Calculated properties

According to DFT-LDA, pyrite-type platinum diantimonide (Pa-3, #205) has a density of states within about 0.4 eV of the Fermi energy of 0.179 states/eV per atom.
According to GGA-PBEsol, Cs2Zn3Zr2S8 (P-1, #2) has an elastic-constant Debye temperature TD of 213.7 K.
At the r²SCAN level, La2AsTe (R-3m) (-1% biaxial strain in the (11-20) plane) shows a lowest optical phonon frequency at Γ (imaginary shown as negative) of 98.33 cm^-1.
At the r2SCAN+rVV10 level, AlSnTe3 (P-31m) shows an atomic volume of 32.3 A^3/atom.
According to HSE12, BaCuGe3 (I4mm, #107) (in the unit cell of BaAuGe3) has a density of states within about 0.2 eV of the Fermi energy of 0.187 states/eV per atom.
At the HSE level, In6P3SbAs2 (Cm, #8) shows an atomic volume of 28.0 A^3/atom.
According to optB86b-vdW, CdLa2N2 (I4/mmm, #139) has a density of states within about 0.2 eV of the Fermi energy of 0.318 states/eV per atom.
At the GGA-PBEsol level, wurtzite AlP (P63mc) (at 1.5 GPa) (remark: without LO-TO splitting) shows a top zone-centre optical mode of 443 cm^-1.
According to HISS, gamma-gallium selenide (+1.5% shear deformation between [11-20] and [1-100]) has a theoretical band gap of 2.22 eV. In experiments on unstrained GaSe (R3m), the band gap is 2.0 eV.
According to GGA-PBEsol, Ba2CN2Br2 (C2/m, #12) has a formation energy from the elements of -1.54 eV/atom.
At the HISS+SOC level, YScC (P2/m) shows a theoretical band gap of 0.00 eV.
At the r²SCAN level, Ti2ZrN3 (I4/mmm, #139) shows a theoretical band gap of 0.00 eV.